Computed values

MnTiF₆ (manganese hexafluorotitanate) (Fm3̄m, cubic), -2% uniaxial strain along [111] / MACE-MPA-0 (machine-learned potential) (remark: without LO-TO splitting) / highest zone-center phonon frequency: 631 cm⁻¹
CaCd₂ZnSe₄ (R3m, rhombohedral) / PBEsol (remark: without LO-TO splitting) / highest zone-center phonon frequency: 253 cm⁻¹
Cd₂Zn₃O₅ (Cm, monoclinic) / r²SCAN (remark: without LO-TO splitting) / highest zone-center phonon frequency: 550 cm⁻¹
In₂Ga₄PSb₅ (P3m1, trigonal), on the lattice of In2Ga4PAs5 / PBEsol (remark: without LO-TO splitting) / highest zone-center phonon frequency: 407 cm⁻¹
Ba₄CaSe₅ (R3̄m, rhombohedral), on the lattice of Ba4CaTe5 / MACE-MPA-0 (machine-learned potential) (remark: without LO-TO splitting) / highest zone-center phonon frequency: 167 cm⁻¹
MnPd₂Sn (Fm3̄m, cubic) / r²SCAN (remark: without LO-TO splitting) / highest zone-center phonon frequency: 177 cm⁻¹
Sr2Zn (I4/mcm) / PBEsol (remark: without LO-TO splitting) / highest zone-center phonon frequency: 114 cm⁻¹
cubic perovskite CaFeO3 (Pm-3m) / r²SCAN (remark: without LO-TO splitting) / highest zone-center phonon frequency: 626 cm⁻¹
FeIr₂Cd₃ (P4/mmm, tetragonal) / HISS (remark: not the ground state; without LO-TO splitting) / highest zone-center phonon frequency: 208 cm⁻¹
Zr₂Fe₂Al (Immm, orthorhombic), +3% uniaxial strain along [100] / EAM (force field) (remark: without LO-TO splitting) / highest zone-center phonon frequency: 338 cm⁻¹
V₂Ru (P4/mmm, tetragonal) / PBEsol (remark: without LO-TO splitting) / highest zone-center phonon frequency: 323 cm⁻¹
indium antimonide-IV (Cmcm, orthorhombic) / PBEsol (remark: without LO-TO splitting) / highest zone-center phonon frequency: 134 cm⁻¹ [lab value: InSb (zinc blende, F-43m): highest zone-centre phonon = 180 cm⁻¹ (Raman spectroscopy)]
HgPb₃Se₃Te (R3m, rhombohedral), at 4 GPa / GFN1-xTB (tight binding) (remark: without LO-TO splitting) / highest zone-center phonon frequency: 163 cm⁻¹
SrYScTe4 (P2/m), +2.4% biaxial strain in the (001) plane, other dimensions held / HSE06 (remark: without LO-TO splitting) / highest zone-center phonon frequency: 219 cm⁻¹
HfZrZnIn (P4mm) / HSE06 (remark: without LO-TO splitting) / highest zone-center phonon frequency: 187 cm⁻¹
MgCaTe₂ (P4/mmm, tetragonal) / PET-OMAD-S (machine-learned potential) (remark: without LO-TO splitting) / highest zone-center phonon frequency: 205 cm⁻¹
ZnP₂Te (R3m, rhombohedral) / rev-vdW-DF2 (remark: without LO-TO splitting) / highest zone-center phonon frequency: 377 cm⁻¹
CaMgF₄ (I4₁/a, tetragonal) / PBEsol (remark: without LO-TO splitting) / highest zone-center phonon frequency: 498 cm⁻¹
Pb₇Ge₄Si (P3m1, trigonal), on the lattice of Sn7Ge4Si / PET-OMat-S (machine-learned potential) (remark: without LO-TO splitting) / highest zone-center phonon frequency: 262 cm⁻¹
Na₃Au₃H₄F₂ (Cm, monoclinic) / PET-MAD-S 1.6 (machine-learned potential) (remark: without LO-TO splitting) / highest zone-center phonon frequency: 2251 cm⁻¹
GaBP2 (R3m), +1% biaxial strain in the (0001) plane / r²SCAN (remark: without LO-TO splitting) / highest zone-center phonon frequency: 728 cm⁻¹
Ti₄Al₃ (P6/mmm, hexagonal) / PET-MAD-S 1.6 (machine-learned potential) (remark: without LO-TO splitting) / highest zone-center phonon frequency: 488 cm⁻¹
NaYRuH₆ (F4̄3m, cubic), -0.8% biaxial strain in the (111) plane / PBEsol (remark: without LO-TO splitting) / highest zone-center phonon frequency: 1850 cm⁻¹
ZrNbF₆ (Fm3̄m, cubic) / r²SCAN (remark: doubtful: the cells may be in different spin or electronic states, so their differences needn't come from the stated change; without LO-TO splitting) / highest zone-center phonon frequency: 514 cm⁻¹
Ba2BiNbO6 (R-3), +2% biaxial strain in the (0001) plane / r2SCAN+D3(BJ)-ATM (remark: without LO-TO splitting) / highest zone-center phonon frequency: 733 cm⁻¹
Sr4GeSe5 (I4) / HSE06 (remark: without LO-TO splitting) / highest zone-center phonon frequency: 194 cm⁻¹
NaGdSe₂ (R3̄m, rhombohedral), -2.4% biaxial strain in the (0001) plane, other dimensions held / r²SCAN (remark: without LO-TO splitting) / highest zone-center phonon frequency: 197 cm⁻¹
Cd5ZnSSe5 (R3) / PBEsol (remark: without LO-TO splitting) / highest zone-center phonon frequency: 271 cm⁻¹
Y2B (R-3m), on the lattice of Y2C / HSE06 (remark: without LO-TO splitting) / highest zone-center phonon frequency: 458 cm⁻¹
Fe2Co2PtNi (P4/mmm) / PET-OMat-S (machine-learned potential) (remark: without LO-TO splitting) / highest zone-center phonon frequency: 274 cm⁻¹
chalcopyrite copper gallium telluride, +3% uniaxial strain along [100], other dimensions held / PET-OMat-S (machine-learned potential) (remark: without LO-TO splitting) / highest zone-center phonon frequency: 187 cm⁻¹
TiZrC₂ (R3̄m, rhombohedral) / PBEsol (remark: without LO-TO splitting) / highest zone-center phonon frequency: 686 cm⁻¹